First-principles data

Formula  Space group  Case  Functional  Remark  Result  experiment
copper bismuth hafnium sulfide (CuBiHfS4)  Imma, no. 74  -  DFT (r2SCAN)  -  average electron effective mass 0.36 mₑ  -
alpha-Li2O  -  shear strain of +4.5% between the [001] and [110] directions  DFT-PBEsol  without LO-TO splitting  highest Γ-point phonon frequency 542 cm⁻¹  unstrained Li2O (antifluorite, Fm-3m): highest zone-centre phonon = 520 cm⁻¹ (powder, Raman spectroscopy)
LiYCl4  C2/m  -  HSE06+D3  -  calculated lowest direct bandgap 5.340 eV  -
In4N3As  Pmm2  -  HSEsol  -  calculated band gap 0.00 eV  -
scandium sulfide (Sc2S3)  C2/m, no. 12  -1.5% uniaxial strain parallel to [010]  LDA (VWN)  -  calculated band gap 0.99 eV  unstrained Sc2S3 (Fddd): band gap = 2.8 eV
intermetallic SnBi3  R-3m, no. 166  -  PBEsol+D3(BJ)  doubtful: it includes the strain energy of another functional's geometry  formation energy from the elements 0.01 eV/atom  -
ordered In0.25Al0.75Sb  Cm, no. 8  -  AM05  -  calculated band gap 0.95 eV  -
Cs2ZnMgI2Br4  I4/mmm, no. 139  -  r2SCAN+SOC  doubtful: it includes the strain energy of another functional's geometry  formation energy from the elements -1.59 eV/atom  -
CsISO2  Cm  -  DFT-PBEsol  -  calculated band gap 2.22 eV  -
Ti3MoCuNi  I4/mmm  -  r2SCAN+rVV10  -  DOS within ~0.4 eV of E_F 1.037 states/eV per atom  -
Na2CaSnSTe3  Cm, no. 8  (100) plane strained biaxially by +3%, remaining dimensions unchanged  hybrid DFT (HSE06)  -  calculated band gap 1.72 eV  -
hafnium tin sulfide (HfSnS2)  R-3m, no. 166  -  SOGGA  without LO-TO splitting  highest Γ-point phonon frequency 354 cm⁻¹  -
vanadium silver silicide (VAgSi2)  P4/mmm, no. 123  -  AM05  -  cell volume per atom 14.2 Å3/atom  -
MgCN2  P6_3/mmc, no. 194  shear strain of +2.25% between the [1-100] and [0001] directions  DFT (r2SCAN)  without LO-TO splitting  highest Γ-point phonon frequency 2288 cm⁻¹  -
rubidium potassium thallium sulfide (RbKTl2S2)  Pm, no. 6  -  DFT (r2SCAN)  -  one-third of the trace of the high-frequency dielectric tensor 5.078; directionally averaged long-wavelength refractive index 2.253  -
ordered Zr0.5Ti0.5Te2  C2/m, no. 12  -  HSE06+D3(BJ)  -  DOS within ~0.2 eV of E_F 0.225 states/eV per atom  -
Mg2GeSiN4  I-4, no. 82  -  DFT (LDA)  -  formation energy from the elements -1.18 eV/atom  -
scandium tantalum titanium phosphide (ScTaTi2P2)  I4mm, no. 107  -  DFT (r2SCAN)  -  cell volume per atom 15.5 Å3/atom  -
magnesium zirconium rhodium germanide (Mg2ZrRh4Ge)  P4/mmm, no. 123  -  hybrid DFT (HSE06)  -  second-order elastic constant C33 248.9 GPa; second-order elastic constant C44 76.65 GPa; ν_H 0.307; polycrystalline longitudinal sound velocity 5.649 km/s; aggregate shear-wave velocity V_S 2.983 km/s; Debye temperature Θ_D from the average sound velocity 404.3 K  -
TiRh3  Pm-3m  -  HISS+SOC  -  calculated band gap 0.00 eV  band gap = 0 eV (a metal, no gap)
In3BN2P2  Pm, no. 6  -  DFT-PBEsol  -  cell volume per atom 16.6 Å3/atom  -
AgAl3P2Se2  P-4m2, no. 115  -  DFT (r2SCAN)  -  mass density 3.763 g/cm3; average nearest-neighbor distance 2.418 angstrom; cell length a 3.901 angstrom; lattice constant c 11.85 angstrom; ⟨d_NN⟩ (Al site, 4-fold coordination) 2.387 angstrom  -
W3S2Se4  P3m1  -  DFT (LDA)  doubtful: it includes the strain energy of another functional's geometry  formation energy from the elements -0.47 eV/atom  -
zinc lead phosphide (ZnPbP2)  I-42d, no. 122  (001) plane strained biaxially by +3%, remaining dimensions unchanged  DFT (r2SCAN)  -  elastic strain energy 17.87 meV atom⁻¹; mean in-plane normal stress in the tension-positive convention 3.737 GPa  -
silver manganese gallium telluride (AgMn2GaTe4)  I-42m, no. 121  -  MACE-MPA-0 (machine-learned potential)  not the ground state  G_Hill 12.96 GPa; Young's modulus (Voigt–Reuss–Hill average) 34.95 GPa; second-order elastic constant C11 48.93 GPa; second-order elastic constant C12 33.19 GPa; second-order elastic constant C13 33.33 GPa; second-order elastic constant C33 48.26 GPa  -
chalcopyrite CuBSe2  -  -  GW (G0W0 from r2SCAN)  -  calculated band gap 2.08 eV  -
intermetallic ScLiZnAl  F-43m, no. 216  -  PBEsol+SOC  -  lowest zone-center optical phonon frequency (negative if imaginary) 198.1 cm⁻¹  -
Si2GeC  C2/m, no. 12  -  DFT (r2SCAN)  -  average distance d_avg from Ge to the 4 nearest atoms 2.270 angstrom; average distance d_avg from C to the 4 nearest atoms 1.976 angstrom  -
V6CN2  P-31m, no. 162  -  MS-PBEl  -  DOS within ~0.2 eV of E_F 0.490 states/eV per atom  -
epsilon-InSe  P-6m2  -3% uniaxial strain along [0001], other dimensions held  rev-vdW-DF2  doubtful: the gap is so narrow that the bands may be crossed or inverted  calculated lowest direct bandgap 0.073 eV  unstrained InSe (P-6m2): band gap = 1.31 eV (4 K, near-band-edge photoluminescence peak)
SiSSe  Ima2, no. 46  -  r2SCAN+D3(BJ)  -  calculated band gap 2.57 eV  -
LaY3Pd4O10  Pm  +1.2% biaxial strain in the (001) plane  DFT (r2SCAN)  without LO-TO splitting  highest Γ-point phonon frequency 599 cm⁻¹  -